Calculated properties

| formula | space group | functional | volume per atom [Å^3/atom] | measured |
|---|---|---|---|---|
| Ni2Ta | Fmmm, No. 69 | MACE-MPA-0 (machine-learned potential) | 13.4 | Ni2Ta (I4/mmm): volume 13.23 Å³/atom (diffraction) |